Calculations on NaLiTiCrSe4 (P2) (2 + 2 superlattice) with DFT (PBEsol) (remark: doubtful: it includes the strain energy of another functional's geometry) yield an enthalpy of formation of -1.03 eV atom⁻¹.

With DFT (r2SCAN), we obtain for half-Heusler YbPtSb a calculated E_gap of 0.00 eV.

Calculations on ordered Rb0.5K0.5CuC2 (Pmmm) (2/2 superlattice) with PET-OMat-S (machine-learned potential) yield an enthalpy of formation of 0.21 eV atom⁻¹.

Calculations on ordered Hf0.5Zr0.5B2 (P6/mmm) (1/1 superlattice) with hybrid DFT (HSE06) yield a calculated E_gap of 0.00 eV.

Calculations on Ti4GaCuZn6 (P2/c) (2/2 superlattice) with hybrid DFT (HSE06) yield a net magnetic moment μ of 0.50 μB/atom.

Calculations on MnCoGe (P63/mmc) with DFT (PBEsol) yield a net magnetic moment μ of 0.95 μB/atom. Measurements on it find a saturation moment per atom of 0.92 μB (Ni2In type).

With DFT (r2SCAN), we obtain for Nb2Cu (I4/mcm) an enthalpy of formation of 0.08 eV atom⁻¹.

Calculations on Cu2GeS3 (copper germanium sulphide) (Imm2) with TM (remark: doubtful: it includes the strain energy of another functional's geometry) yield an enthalpy of formation of -0.30 eV atom⁻¹. When Cu2GeS3 (Cc) is measured, the formation enthalpy is -213.7 kJ/mol (298 K, EMF with Cu4RbCl3I2 solid electrolyte).

With PBEsol+DMFT, we obtain for CoCu3 (I4/mmm) a max. long-lived d moment (PM state) of 1.349 μ_B, a largest unscreened (instantaneous) d-shell local moment of 1.716 μ_B and a quasiparticle mass enhancement 1/Z of 5.171.

With PET-OMat-S (machine-learned potential), we obtain for Cs4Cd4P2BiSb (P4mm) (1 + 1 superlattice) a Voigt–Reuss–Hill shear modulus of 9.95 GPa, a Young's modulus E in the Hill approximation of 24.20 GPa, a C11 of 36.52 GPa, a C12 of 8.63 GPa, a C13 of 8.65 GPa and a C33 of 14.82 GPa.

With vdW-DF-cx, we obtain for Ti3Pt (Pm-3m) (remark: doubtful: it includes the strain energy of another functional's geometry) an enthalpy of formation of -0.50 eV atom⁻¹.

Calculations on Co2HfGe2 (I4/mmm) with DFT (r2SCAN) yield a volume per atom of 14.1 Å^3/atom.